First-principles data

NaSn2As2 [R-3m] by vdW-DF3-opt2 => mean atomic volume 26.0 Å³/atom [experiment: volume = 25.55 Å³/atom (diffraction)]
InTe [Fm-3m], (100) surface by r2SCAN => surface energy γ 0.23 J m⁻²
monoclinic Nb2VC2 [C2/m, No. 12] by r2SCAN => density 7.09 g/cm3, formation energy ΔEcp relative to the most competing phases 39 meV atom⁻¹, cohesive energy (E_coh) 7.16 eV per atom, DOS at the Fermi level 0.41 per eV per atom
monoclinic Ta2PdSe6 [C2/m, No. 12] by r²SCAN+rVV10 => total magnetic moment per atom 0.00 Bohr magnetons per atom
LiZr2Ge2 [P4/mbm] by r2SCAN => B0 107 GPa
monoclinic Ti2Ta8O [C2/m, No. 12] by r2SCAN => density 14.29 g/cm3, formation energy ΔEcp relative to the most competing phases 48 meV atom⁻¹, cohesive energy (E_coh) 7.40 eV per atom, DOS at the Fermi level 1.10 per eV per atom
orthorhombic TiIr3O8 [Immm, No. 71], double counting: following, bands: r2scan, kelvin: 600 by r²SCAN+DMFT at 600 K => relative change in ρ at one-tenth of the assumed scattering rate 88 %
tetragonal TaWSi4 [P4/nmm, No. 129] by r2SCAN => B0 213 GPa